DFT results

Ca₂Co₂BSi (space group Immm), -2% biaxial strain in the (100) plane by hybrid DFT (HSE06) -> lowest Γ-point phonon frequency excluding acoustic modes (imaginary reported as negative) 104.3 cm-1
TiIrRhIn (space group I-4m2) by DFT (r2SCAN) (remark: doubtful) -> Drude ħω_p (ab-plane component) 1.872 eV
MgGeN2 (space group R3m), +3% biaxial strain in the (10-10) plane, other dimensions held by DFT (r2SCAN) -> mean nearest-neighbour (NN) spacing 1.891 Å, distance from germanium to the closest atom in its first coordination shell 1.775 Å, longest Ge bond length in the first coordination shell 1.775 Å
Sn₂AsS (space group R3̄m) by MACE-MPA-0 (machine-learned potential) -> E_form -0.20 eV atom⁻¹
TaNbMoP3 (space group Cm) by DFT-PBEsol -> average volume per atom 15.0 Å³/atom
Sc₄AsSbPBi (space group P2/m) by DFT (r2SCAN) -> calculated E_gap 0.00 eV
3R-MoSe₂ by rev-vdW-DF2 -> average volume per atom 20.5 Å³/atom
Ta₆GaSb (space group Pm3̄) by hybrid DFT (HSE06) -> calculated E_gap 0.00 eV
TaAs (space group I4₁md) by SOGGA11 -> lowest Γ-point phonon frequency excluding acoustic modes (imaginary reported as negative) 115.8 cm-1
RuPdP (space group F-43m) by DFT (LDA) -> E_form -0.52 eV atom⁻¹
Mg₂Si (space group P4/nmm) by HSE12s -> calculated E_gap 0.00 eV [lab value: Mg2Si (Fm-3m): band gap 0.77 eV (extrapolated to 0 K)]
LiCuGa₂Se₄ (space group I4̄), +1.5% uniaxial strain along [110] by vdW-DF -> average volume per atom 25.1 Å³/atom
Na₃TaSe₂S₂ (space group Fmm2) by DFT-PBEsol -> bulk modulus K 21 GPa
Ni₃Co (space group Pm3̄m), on the lattice of Ni3Sn by HISS (remark: doubtful: the run may have ended in a false, metastable or unconverged electronic or spin state; without LO-TO splitting) -> maximum zone-center phonon frequency (no LO-TO splitting) 248 cm-1
MgAgCl3 (space group P-31m), +1.2% biaxial strain in the (11-20) plane by hybrid DFT (HSE06) -> calculated E_g^dir 4.648 eV
NbMo₂Ru (space group Ama2) by PET-OMAD-S (machine-learned potential) -> E_form -0.04 eV atom⁻¹